{"formula": "potassium silver telluride KAg3Te2", "sg": "C2/m", "xc": "PET-MAD-S 1.6+D3(BJ) (machine-learned potential)", "mean atomic volume [A^3/atom]": 27, "expt.": "volume 27.66 Å³/atom (diffraction)"}
{"formula": "CsCl-type barium monotelluride", "xc": "hybrid DFT (HSE06)", "mean atomic volume [A^3/atom]": 38, "expt.": "BaTe (Fm-3m): volume 42.62 Å³/atom (diffraction)"}
{"formula": "Hf2S3Se", "sg": "P21/m", "xc": "rVV10", "mean atomic volume [A^3/atom]": 24}
{"formula": "Hg6CdSeTe6", "sg": "Imm2", "xc": "PET-OMat-S+D3(BJ) (machine-learned potential)", "mean atomic volume [A^3/atom]": 34}
{"formula": "Fe-Mn-Pt compound FeMn5Pt4", "sg": "Amm2", "xc": "DFT-PBEsol", "remark": "doubtful", "mean atomic volume [A^3/atom]": 13}
{"formula": "Nb3N", "sg": "Pnma", "xc": "DFT-PBEsol", "mean atomic volume [A^3/atom]": 15}
{"formula": "strontium osmium oxide SrOsO3", "sg": "C2/m", "xc": "DFT (r2SCAN)", "mean atomic volume [A^3/atom]": 15}
{"formula": "barium iron selenide Ba2FeSe", "sg": "P21/m", "xc": "DFT-PBEsol", "mean atomic volume [A^3/atom]": 34}